stannite-type Cu2ZnGeSe4, (001) in-plane biaxial strain of +1% | PBEsol | cell volume per atom: 21.6 Å³/atom; vs expt.: unstrained Cu2ZnGeSe4 (I-42m): volume = 21.73 Å³/atom (diffraction)